trigonal MoHfS3Te in No. 156, +0.8% biaxial strain in the (0001) plane by r²SCAN+rVV10 => mean atomic volume 22 Å³/atom
tetragonal PtLaGe3 in No. 107 by r2SCAN => (ρλ)_c 42.24 10⁻¹⁶ Ω m²
α-V2O5 in Pmmn by rVV10 => mean atomic volume 13 Å³/atom [expt.: volume = 12.80 Å³/atom (292 K, diffraction)]
hexagonal PtYP in No. 187 by r²SCAN+SOC => ΔHf -1.5 eV per atom
MgZn4Te5 in I-4m2 by PET-MAD-S 1.6 (machine-learned potential) => bulk modulus 44 GPa
B20 PtAl in P213 by HSE06 => frequency of the lowest Γ-point optical mode (negative values denote imaginary frequencies) 96.12 cm^-1
InAsO3 in R3m by r2SCAN => CBM effective mass 0.48 m_0
orthorhombic Mn3V6TiHf2 in No. 71 by AM05 => density of electronic states g(E) within roughly 0.4 eV on either side of the Fermi level 1.056 states/eV per atom
NbO-type tungsten mononitride, +1% biaxial strain in the (001) plane by HSE06 => calculated E_gap 0.0 eV
monoclinic ScAlO3 (scandium orthoaluminate) in No. 11, +3% biaxial strain in the (100) plane, other dimensions held by PBEsol (remark: doubtful: two programs disagree under PBEsol) => total energy per atom referenced to zero strain 22.66 meV/atom
tetragonal Zn2IrY3 in No. 123 by HSE06 => density of electronic states g(E) within roughly 0.2 eV on either side of the Fermi level 0.544 states/eV per atom, c11 77.79 GPa, c12 97.42 GPa, c13 59.49 GPa, c33 97.01 GPa, c44 49.97 GPa
cubic PtTiSi in No. 216, -0.5% biaxial strain in the (001) plane by HSE06 => calculated smallest direct gap 2.636 eV
trigonal Sn2GeS5Se in No. 156 by TASK => hole effective mass (harmonic mean over directions) 0.533 m_0
hexagonal Ga3Rh2IrSc3 in No. 189 by v2-sregTM (remark: doubtful) => density of electronic states g(E) within roughly 0.2 eV on either side of the Fermi level 0.616 states/eV per atom
trigonal Ag2PtPd3S6 in No. 164 by r²SCAN+SOC => mean atomic volume 19 Å³/atom
tetragonal WFr2OCl5 in No. 107 by r2SCAN => mean atomic volume 31 Å³/atom
L12 NiAu3 by r2SCAN => mean atomic volume 16 Å³/atom
tetragonal Al3SbAs2 in No. 119 by RS-DDH => calculated smallest direct gap 1.730 eV
monoclinic ordered MoGe0.5Si1.5 in No. 5 by PBEsol => bulk modulus 206 GPa
monoclinic InSBr (indium thiobromide) in No. 12 by RPA@r²SCAN => ΔHf -0.9 eV per atom
orthorhombic Nb2HfCN2 in No. 71 by PBEsol => Debye temperature from elastic wave velocities 564.8 K
tetragonal Co2ZrAs2 in No. 139 by PBEsol => bulk modulus 172 GPa
Pb2SeBr2 in R-3m by r²SCAN+rVV10 (remark: without LO-TO splitting) => ω_max(Γ) 143 cm^-1
trigonal HgZn2Mg3S6 in No. 156 by PBEsol => frequency of the lowest Γ-point optical mode (negative values denote imaginary frequencies) 25.75 cm^-1
monoclinic AlLaSeS in No. 6, -1.6% biaxial strain in the (001) plane by HISS => mean atomic volume 23 Å³/atom
trigonal GaTiHfC in No. 164 by PET-OMAD-S (machine-learned potential) => mean atomic volume 15 Å³/atom
cubic SnPdSb in No. 216 by N12 => density of electronic states g(E) within roughly 0.2 eV on either side of the Fermi level 0.582 states/eV per atom, avg. Fermi velocity vF 7.467 10⁵ m/s
rhombohedral GaAuCaBa in No. 160 by r²SCAN+SOC => mean atomic volume 34 Å³/atom
Cs4BeSb2 in R-3m by LDA => ΔHf -0.4 eV per atom
tetragonal ordered Ta0.5Nb0.5W3 in No. 123 by PET-OMat-S (machine-learned potential) => frequency of the lowest Γ-point optical mode (negative values denote imaginary frequencies) 127.0 cm^-1
tetragonal Mo5Ti2Ta in No. 139 by PET-OMAD-S (machine-learned potential) => frequency of the lowest Γ-point optical mode (negative values denote imaginary frequencies) 123.4 cm^-1
CsCl-type cobalt monosilicide, +0.5% uniaxial strain along [001] by PBEsol (remark: without LO-TO splitting) => ω_max(Γ) 286 cm^-1 [expt.: unstrained CoSi (P213): highest zone-centre phonon = 420 cm⁻¹ (single crystal, infrared reflectivity)]